Computed values

Crystal, Space group, System, experiment, Method, Remark, Calculated E_g [eV]
BiSbSeTe2, C2/m, +3% equibiaxial strain in (100), -, HSE06, "doubtful: the step to a band edge, which was taken from another method's bands, may not hold here", 0.00
O3PbTi, Amm2, -, -, GW (G0W0 from PBE), -, 3.61
TiO2, P42/nmc, on the lattice of ZrO2, unstrained TiO2 (phase not stated): band gap 3.2 eV, HSE06, -, 3.08
Ge13Sn, Cm, -3% equibiaxial strain in (010), -, LDA, -, 0.00
S6TiWZr, -, nanosheet, -, HSE03, -, 0.00
HgMgS2, P-4m2, same cell size and shape as CdHgS2, -, HSE06, -, 2.01
CdZnSSe, P3m1, +2% biaxial strain in the (0001) plane, "Cd0.5Zn0.5S0.5Se0.5 (wurtzite, P63mc): band gap 2.43 eV (film, 300 K, optical transmission)", GW (G0W0 from PBE), -, 1.87
N4Si2Zr, Pm, -, -, HSE06@PBE, -, 3.47
BaAg2O2, P-3m1, -, -, rSCAN, -, 0.21
GeHfO8Si2, P3m1, -, -, PBE, -, 3.91
c-Na3S4Sb, -, uniaxial strain ∥ [111]: -1%, -, rev-vdW-DF2, -, 1.67
BCr2Hf4N, P-3m1, -, -, PBE, -, 0.00
BaHfO6PbZr, Pmmm, -, -, PBE0@PBE, -, 5.68
Li2GeTeO6, R3, "+2% biaxial strain in the (0001) plane, other dimensions held", "unstrained Li2GeTeO6 (R3): band gap 4.65 eV (powder, diffuse reflectance)", PBEsol, -, 1.42
alpha-HNaO, -, -, -, LDA, -, 3.14
AlCaF6Li, P-31m, -, AlCaF6Li (P-31c): optical gap 10.7 eV (optical absorption edge), PBE, -, 2.28